DFT-PBE gives MgFeNi3Al5 in #156 a ΔHf of -0.39 eV/atom.
SevenNet-0 (machine-learned potential) gives BiSbTe4 in #187 (remark: doubtful: it includes the strain energy of another functional's geometry) a ΔHf of -0.07 eV/atom.
DFT-PBEsol predicts that Hg4SnSe4Te in R3m has a ΔHf of -0.29 eV/atom.
DFT-PBEsol predicts that TiTaNbCo9 in P4mm has a ΔHf of -0.26 eV/atom.
DFT-PBEsol gives Zr3VTi4Si8 in #25 (remark: doubtful: it includes the strain energy of another functional's geometry) a ΔHf of -0.55 eV/atom.
TPSS gives Zr2VN3 in #71 (remark: doubtful: it includes the strain energy of another functional's geometry) a ΔHf of -1.52 eV/atom.
DFT-r2SCAN gives Ti3MoRuCo in #99 (remark: doubtful: it includes the strain energy of another functional's geometry) a ΔHf of -0.43 eV/atom.
rev-vdW-DF2 predicts that SnTiMoTe6 in #8 has a ΔHf of -0.31 eV/atom.
rSCAN predicts that Li2Ga in #189 has a ΔHf of -0.24 eV/atom. In experiments on Li2Ga (Cmcm), the formation enthalpy is -73.8 kJ/mol (by direct reaction calorimetry).
DFT-PBE predicts that YSc2Al3N6 in Cm (remark: doubtful: it includes the strain energy of another functional's geometry) has a ΔHf of -1.52 eV/atom.
PET-OMat-S (machine-learned potential) predicts that Tl2BiSbTe4 in C2/m has a ΔHf of -0.27 eV/atom.
DFT-PBEsol predicts that KInH2O2 in #6 has a ΔHf of -1.11 eV/atom.